Computed values

Sb2OS2 [Cmc21] by MACE-MPA-0+D3(BJ) (machine-learned potential) → highest Γ-point phonon frequency of the simulation cell 505.0 cm-1
CaMg2Bi2 [P-3m1], +1.5% biaxial strain in the (0001) plane by PET-OMAD-S (machine-learned potential) → mean atomic volume 30 Å3/atom [observed: unstrained CaMg2Bi2 (P-3m1): volume = 29.76 Å³/atom (diffraction)]
WMo4 [C2/m] by HSE03 → mean atomic volume 16 Å3/atom
Li₂AlO₂F [P3̄m1] by RPA@r2SCAN → ΔHf -3.1 eV per atom
fluorite-type PtGa₂ [Fm3̄m], +2% uniaxial strain parallel to [001] by rVV10 → electronic density of states near the Fermi level (within about 0.2 eV) 0.466 states/eV per atom, average band velocity magnitude at EF 8.687 10⁵ m/s, elastic strain energy 0.555 meV per atom, uniaxial normal stress (compression negative) 0.504 GPa
K₄SiGeAs₄ [I222] by MACE-MPA-0+D3(BJ) (machine-learned potential) → mean atomic volume 29 Å3/atom
Cd4Hg2SSe5 [P3m1] by PET-OMat-S (machine-learned potential) → Voigt–Reuss–Hill shear modulus 15.18 GPa, polycrystalline Young's modulus (Hill) 40.93 GPa, elastic stiffness constant C11 66.38 GPa, elastic stiffness constant C12 37.50 GPa, elastic stiffness constant C13 30.94 GPa, elastic stiffness constant C33 72.76 GPa
BaY₂S₃ [P3̄m1] by SevenNet-l3i5 (machine-learned potential) → elastic stiffness constant C44 49.58 GPa, νH 0.304, longitudinal sound speed in the polycrystalline material 4.909 km s⁻¹, transverse sound velocity vt of the polycrystalline aggregate 2.603 km s⁻¹, Debye temperature from elastic constants 298.7 K
Co₂PtNiAlSi [I2₁2₁2₁], -1.5% equibiaxial strain in (100), other strain components zero by DFT (PBEsol) → theoretical Eg 0.0 eV
yttrium niobate [P2/c], +2.4% uniaxial strain parallel to [100] by CHGNet 0.3.0 (machine-learned potential) → elastic strain energy 3.866 meV per atom, uniaxial normal stress (compression negative) 4.127 GPa
V₃Pd₂ [I4/mmm] by PET-MAD-S 1.6 (machine-learned potential) → lowest zone-center optical phonon frequency (negative if imaginary) 105.2 cm-1
NiMn [R3̄m] by r2SCAN meta-GGA → lowest zone-center optical phonon frequency (negative if imaginary) 86.31 cm-1
TiW₂ [Cmme] by HSE06 hybrid DFT (remark: doubtful: it includes the strain energy of another functional's geometry) → ΔHf 0.0 eV per atom
ScZnAg2 [P4mm], on the lattice of ScAuAg2 by r2SCAN meta-GGA → (ρλ)_ab 12.14 10⁻¹⁶ Ω m², ρ0λ along c 11.49 10⁻¹⁶ Ω m²
CoPdAgIn [Pmmm] by v2-sregTM → electronic density of states near the Fermi level (within about 0.2 eV) 0.416 states/eV per atom, average band velocity magnitude at EF 4.851 10⁵ m/s, spin polarisation near the Fermi level -10.79 %, maximum spin magnetic moment on a single atom 1.719 μ_B
BiSbSe2Te [Cm] by r2SCAN+D4+SOC → ΔHf -0.3 eV per atom